DFT results

1. orthorhombic Ag3Mg (Cmmm): GGA-PBE energy of formation -0.13 eV/atom
2. trigonal Fe2CaSi2O8 (P-3c1): PBE+U energy of formation -2.71 eV/atom
3. ZrSi5Ge6 (P3m1): PET-OMat-S (machine-learned potential) energy of formation 0.10 eV/atom
4. monoclinic PtSnS4 (P2/m): DFT-LDA (remark: doubtful: it includes the strain energy of another functional's geometry) energy of formation -0.55 eV/atom
5. tetragonal ordered Ba0.4Sr0.6CrO3 (P4mm): PBE+U energy of formation -2.55 eV/atom
6. monoclinic ordered ZrI1.5Br1.5 (Pm): PET-OMat-S+D3(BJ) (machine-learned potential) energy of formation -1.48 eV/atom
7. 1T-CrTe2 (P-3m1): DFT-LDA (remark: doubtful: it includes the strain energy of another functional's geometry) energy of formation -0.12 eV/atom
8. rhombohedral TaLiS3 (R3c): GGA-PBE energy of formation -0.96 eV/atom
9. rhombohedral HfMg2SiO6 (R3): DFT-LDA (remark: doubtful: it includes the strain energy of another functional's geometry) energy of formation -3.23 eV/atom
10. orthorhombic NbPb2ScO6 (Pmm2): r²SCAN energy of formation -2.55 eV/atom
11. trigonal HgSiNBi (P3m1): MACE-MPA-0 (machine-learned potential) energy of formation 0.44 eV/atom
12. orthorhombic ordered Ni2In0.5Ga0.5Zn (Pmmm): GGA-PBE energy of formation -0.19 eV/atom
13. orthorhombic Mn4Li12SO11 (Amm2): r²SCAN (remark: not the ground state; doubtful: it includes the strain energy of another functional's geometry) energy of formation -1.97 eV/atom
14. monoclinic ordered AlP0.125As0.875 (Pm): PET-OMAD-S (machine-learned potential) energy of formation -0.45 eV/atom
15. monoclinic ordered Y3In0.5Al0.5N4 (C2/m): r²SCAN energy of formation -1.56 eV/atom
16. monoclinic ordered Hf0.5Zr0.5O2 (P2_1/m): r²SCAN (remark: doubtful: it includes the strain energy of another functional's geometry) energy of formation -3.83 eV/atom
17. LaAgO3 (P63cm): GGA-PBE energy of formation -1.77 eV/atom
18. LaGaO3 (Imma): r²SCAN (remark: doubtful: it includes the strain energy of another functional's geometry) energy of formation -3.01 eV/atom
19. rhombohedral SbAlP2 (R3m): revPBE+D3 (remark: doubtful: it includes the strain energy of another functional's geometry) energy of formation -0.08 eV/atom
20. tetragonal Hf3Si2 (P4/mbm): GGA-PBE (remark: doubtful: it includes the strain energy of another functional's geometry) energy of formation -0.79 eV/atom
21. cubic Ni12Pt8Mn3Si6 (Fm-3m): GGA-PBE energy of formation -0.36 eV/atom
22. Zr2Pt3Se10 (P-3m1): PET-OMat-S (machine-learned potential) (remark: doubtful: it includes the strain energy of another functional's geometry) energy of formation -0.76 eV/atom
23. cubic TiSiO4 (titanium orthosilicate) (F-43m): GGA-PBEsol (remark: doubtful: it includes the strain energy of another functional's geometry) energy of formation -2.87 eV/atom
24. orthorhombic WTaN2 (Pmm2): r²SCAN (remark: doubtful: it includes the strain energy of another functional's geometry) energy of formation -0.78 eV/atom
25. monoclinic ordered CuGa0.5Al0.5O2 (P2/m): MACE-MPA-0 (machine-learned potential) energy of formation -1.82 eV/atom
26. hexagonal Pt6GeSi2 (P-6): GGA-PBE (remark: doubtful: it includes the strain energy of another functional's geometry) energy of formation -0.52 eV/atom
27. rhombohedral Pb2CGe (R3m): GGA-PBEsol energy of formation 1.01 eV/atom
28. Nb6AlSiC4 (P-6m2): GGA-PBEsol energy of formation -0.64 eV/atom
29. tetragonal BeSeO4 (beryllium selenate) (I-4): MACE-MPA-0 (machine-learned potential) energy of formation -1.48 eV/atom; vs expt.: BeSeO4 (phase not stated): formation enthalpy -890.36 kJ/mol, or -1.538 eV/atom (298.15 K)
30. tetragonal Hg3STe2 (I-4m2): GGA-PBE (remark: doubtful) energy of formation -0.12 eV/atom
31. CaF2-type platinum dialuminide: DFT-LDA (remark: doubtful: it includes the strain energy of another functional's geometry) energy of formation -0.89 eV/atom; vs expt.: formation enthalpy -252 kJ/mol (quoted from the de Boer and Pretorius compilations)
32. hexagonal NiPdP (P-62m): GGA-PBE energy of formation -0.45 eV/atom